ordered In0.4Ga0.4Al0.2N in Imm2, +1% biaxial strain in the (001) plane / DFT (PBEsol) / longest distance from Al to its first shell of neighbours: 1.923 Å / strain normal to the (001) plane: -1.193 %
MgAgAs-type SnAuLu / DFT (PBE) / volume: 25 Å³/atom; vs experiment: volume 23.58 Å³/atom (diffraction)